Calculated properties

r2SCAN gives monoclinic TaTiSi2 (P2_1/m) (4/4 superlattice) a calculated energy gap of 0.00 eV.

HSE06 predicts that ZnSiSbAs (Pc) (2 + 2 superlattice) has a ΔHf of -0.14 eV atom⁻¹.

PET-OMat-S (machine-learned potential) gives monoclinic TaMoRhCu5 (Cm) (2/2 superlattice) a ΔHf of 0.14 eV atom⁻¹.

RPA@r²SCAN predicts that cubic perovskite KNbO3 has a ΔHf of -2.68 eV atom⁻¹. Experimentally, KNbO3 (orthorhombic perovskite, Amm2) has a formation enthalpy of -1336 kJ/mol, or -2.769 eV/atom (powder, 298 K, oxide melt solution calorimetry with thermochemical cycle).

PBEsol gives monoclinic U2BiSbTe2 (P2_1/m) (2/2 superlattice) a magnetic moment of 0.85 μB per atom.

rev-vdW-DF2 predicts that GeSSe (C2/m) has a volume of 27.4 A^3/atom.

PET-OMAD-S (machine-learned potential) predicts that monoclinic CsKCAs2 (Cm) (1/1 superlattice) has a maximum zone-centre vibrational frequency of the computational cell of 1096 cm^-1.

PBEsol+D3 predicts that a sheet of Po2Bi2S (two layers, parallel, Po over Po) has a conduction band minimum below the vacuum level of 4.38 eV.